DFT results

## LiAg3I4 in I-42m, tetragonal
GGA-PBEsol results
Debye characteristic temperature from elastic data: 110.0 K

## ordered In0.25Ga0.5Al0.25P in P-42m, tetragonal
GGA-PBEsol results
cell volume per atom: 21.4 Å3/atom

## BaAg2Se2 in I4/mmm, tetragonal
LDA results
cell volume per atom: 23.0 Å3/atom

## YRuAl2 in Cmcm, orthorhombic
GGA-PBEsol results
bulk modulus K: 97 GPa

## ordered Cs0.5Rb0.5CaAs0.5Sb0.5 in P4mm, tetragonal
HSE results
theoretical band gap: 2.13 eV

## ordered YSe0.5S0.5 in R3m, rhombohedral
MACE-MPA-0 (machine-learned potential) results
cell volume per atom: 23.1 Å3/atom

## rhombohedral LaFeO3, +1.2% (0001) biaxial strain
GGA-PBEsol results
mean density of states in a window of roughly ±0.2 eV centred on EF: 0.533 states/eV per atom
spin polarisation near the Fermi level: -65.28 %
largest local spin magnetic moment μ_spin: 2.581 μB
experimental value: unstrained LaFeO3 (orthorhombic perovskite, Pnma): ordered moment = 3.9 μB (for Fe)

## Ba3GeO5 in P-43m
BLYP results
ν (Hill average): 0.351
vL (polycrystal): 4.288 km s⁻¹
polycrystalline transverse sound velocity: 2.054 km s⁻¹
Debye characteristic temperature from elastic data: 251.7 K

## Lu2BiPO6 in R3m
rev-vdW-DF2 results
remark: doubtful
directionally averaged hole effective mass (harmonic mean): 5.407 m_0

## Fe7Al2 in P-3m1
CHGNet 0.3.0 (machine-learned potential) results
remark: without LO-TO splitting
highest optical phonon frequency at Γ: 299 cm⁻¹

## In5Ga2Sb5As2 in R3m, rhombohedral, pressurized to 3 GPa
HSE results
theoretical band gap: 0.00 eV

## Au2ZnSiS4 in Pmn21, orthorhombic
vdW-DF2 results
formation energy from the elements: -0.45 eV per atom